Calculated properties

| formula | space group | system | method | remark | volume [Å³ per atom] | experiment |
|---|---|---|---|---|---|---|
| CuAl4InO8 | R3m, no. 160 | - | PBEsol | - | 10 | - |
| HgZn3Se4 | R3m, no. 160 | - | PBEsol | - | 24 | - |
| W2HfSi2C5 | P3m1, no. 156 | - | PET-MAD-S 1.6 (machine-learned potential) | - | 12 | - |
| Sr2SiO4 | Fddd, no. 70 | - | PBE0+SOC | - | 15 | - |
| NaAgCdGeSe4 | I-4, no. 82 | +1% uniaxial strain along [100] | r2SCAN | - | 27 | - |
| VSn2S6 | R-3, no. 148 | - | r2SCAN+D3(BJ) | - | 21 | - |
| rhombohedral BN | - | at 3 GPa | r2SCAN+rVV10 | - | 8 | BN (F-43m) at ambient pressure: volume 5.91 Å³/atom (diffraction) |
| ZrAu2Al | Immm | - | PET-OMAD-S (machine-learned potential) | - | 18 | - |
| Ga3Al5P8 | R3m | - | r2SCAN | - | 20 | - |
| MgSiO3 | C2/m | +2.4% biaxial strain in the (001) plane | optB88-vdW | - | 11 | unstrained MgSiO3 (Pbca): volume 10.41 Å³/atom (diffraction) |
| MoIrPt8 | P4/m, no. 83 | - | HSE06 | - | 15 | - |
| AgLaZnIn2 | I-4m2 | - | OFR2 | - | 23 | - |
| MgHg5Se4Te2 | P31m, no. 157 | - | r2SCAN | - | 31 | - |
| Mg2Ni4AsP3 | Amm2, no. 38 | - | PET-OMat-S (machine-learned potential) | - | 14 | - |
| KAgCdSeS | P-1 | - | PET-MAD-S 1.6 (machine-learned potential) | - | 28 | - |
| Ti6AlGaC2 | Fm-3m, no. 225 | - | BEEF-vdW | - | 15 | - |
| GeSe2 | P3121 | - | LDA | - | 25 | - |
| Ga4PAs2Sb | P-42m, no. 111 | - | PBEsol | - | 23 | - |
| MgCdZn2Te4 | P-4m2, no. 115 | - | PET-OMat-S (machine-learned potential) | - | 32 | - |
| WMo2S2Se4 | Cm | - | PET-MAD-S 1.6+D3(BJ) (machine-learned potential) | - | 20 | - |
| ScAuGe | P63mc, no. 186 | - | HSE06 | - | 19 | volume 18.34 Å³/atom (diffraction) |
| Al4Se3S2 | C2/m, no. 12 | - | r2SCAN | - | 20 | - |
| Sr2Cr2OTe2F2 | I4/mmm | at 12 GPa | PBEsol | - | 16 | - |
| W2Se3Te | Cm, no. 8 | - | rVV10 | doubtful: it relaxed to a cell whose proportions differ from the given one's by over 8% | 23 | - |